formula, symmetry, system, theory, remark, result, lab value
InGa5N6, "P3m1, #156", -, PBE0@PBE, -, calculated smallest direct gap 2.613 eV, -
Ti2Ge, Fd-3m, -, LDA, doubtful: it includes the strain energy of another functional's geometry, formation energy -0.10 eV/atom, -
Co4GeSi3, R3, +0.75% biaxial strain in the (0001) plane, PBEsol, -, strain energy 1.580 meV/atom; average in-plane stress (σxx + σyy)/2 (tensile > 0) 3.027 GPa, -
Ag3Hg3Sn2, "Pmm2, #25", -, PET-OMAD-S (machine-learned potential), -, bulk modulus B 57 GPa, -
Zr2InSi, "P63/mmc, #194", -, r2SCAN, -, density of electronic states g(E) within roughly 0.2 eV on either side of the Fermi level 0.540 states/eV per atom, -
Hf3SiO8, "Immm, #71", -0.8% uniaxial deformation along [010], PBEsol, -, strain energy 1.079 meV/atom; tension-positive uniaxial stress -3.654 GPa, -
thorium monosilicide, "P63/mmc, #194", +1.5% uniaxial deformation along [0001], PBEsol, -, volume 32.9 Å^3/atom, unstrained ThSi (Pnma): volume 24.08 Å³/atom (diffraction)
ordered AlSe0.75S0.25, "P3m1, #156", -, PET-OMAD-S+D3(BJ) (machine-learned potential), -, volume 22.6 Å^3/atom, -
Zr3S5Te, -, sheet, PBEsol, doubtful: it includes the strain energy of another functional's geometry, formation energy -1.45 eV/atom, -
strontium titanate, "P4mm, #99", under 20 GPa pressure, PBEsol, -, ΔV/V0 -8.632 %, -
AgCuCl2, "P4/mmm, #123", -, PBE, -, formation energy -0.30 eV/atom, -
PdNi3Ge2Si2, "Pm, #6", under 2.5 GPa pressure, PBEsol, -, density of electronic states g(E) within roughly 0.2 eV on either side of the Fermi level 0.277 states/eV per atom, -
cubic perovskite cesium cadmium fluoride, "Pm-3m, #221", -2% (001) biaxial strain, PBEsol, -, average in-plane stress (σxx + σyy)/2 (tensile > 0) -2.808 GPa, -
hafnium silicate, "P21, #4", -, PBE, -, average distance from the Hf site to its 4 nearest neighbors 1.941 Å, -
indium antimonide-I, -, -, WC, without LO-TO splitting, ω_max(Γ) 179 1/cm, "highest zone-centre phonon 179.6 cm⁻¹ (zincblende, 300 K, polarized micro-Raman)"
Hf3Nb3C4, "P3m1, #156", under 4 GPa pressure, PBEsol, -, density of electronic states g(E) within roughly 0.2 eV on either side of the Fermi level 0.562 states/eV per atom, -
elpasolite cesium sodium yttrium chloride, -, -, PBE, -, volume 32.4 Å^3/atom, volume 30.97 Å³/atom (diffraction)
GST124, "R-3m, #166", "+1% (0001) biaxial strain, out-of-plane dimension fixed", WC, -, strain energy 2.026 meV/atom; average in-plane stress (σxx + σyy)/2 (tensile > 0) 1.078 GPa, -
CoSi, F-43m, -, MACE-MPA-0 (machine-learned potential), -, volume 16.9 Å^3/atom, -
AuSn8Sb, "C222, #21", +1.5% (001) biaxial strain, LDA, -, density of electronic states g(E) within roughly 0.2 eV on either side of the Fermi level 0.491 states/eV per atom, -
Hf2PtS5Se, -, "sheet, uniaxial strain of +2% in the sheet plane, transverse to the shortest primitive vector, no Poisson relaxation", MACE-MPA-0 (machine-learned potential), -, strain energy 2.335 meV/atom; uniaxial stress as force per unit width (positive for tension) 1.004 N/m, -
Si3Ge2Sn, "P3m1, #156", -, r2SCAN, -, formation energy 0.09 eV/atom, -
ordered MgSe0.25Te0.75, "P-4m2, #115", +1.5% (100) biaxial strain, MACE-MPA-0 (machine-learned potential), -, lowest optical-branch frequency at the BZ center (negative for an imaginary mode) 43.42 1/cm, -
molybdenum disulfide, -, "sheet, +1.5% in-plane biaxial strain", non-SCC DFTB+LJ (tight binding), -, orientationally averaged effective hole mass (harmonic average) 0.619 m₀; strain energy 9.186 meV/atom; mean normal membrane stress (tension positive) 3.097 N/m, -
iron(III) tantalate, "Cmmm, #65", -, PBEsol, not the ground state, total magnetic moment per atom 0.82 μB/atom, -
InGaTeSe, Ima2, -, PBEsol, -, formation energy -0.36 eV/atom, -
InAgO, "P4/mmm, #123", -, PBEsol, -, formation energy -0.26 eV/atom, -
Si3C, "R3m, #160", -2% uniaxial deformation along [0001], PET-OMAD-S (machine-learned potential), -, lowest optical-branch frequency at the BZ center (negative for an imaginary mode) 137.7 1/cm, -
NaCa2Ta3O10, "P4/mmm, #123", -, BLYP, doubtful: it includes the strain energy of another functional's geometry, formation energy -3.08 eV/atom, -
α-lithium metaborate, -, -, HSE06@PBE, -, calculated smallest direct gap 7.558 eV, optical gap 7.56 eV (vacuum-UV transmission cutoff)
ErCr4Ga8, "I4/mmm, #139", -, PBE, -, formation energy -0.15 eV/atom, -
Sr3CrO5, I4/mcm, -, PBE+U, -, volume 15.4 Å^3/atom, -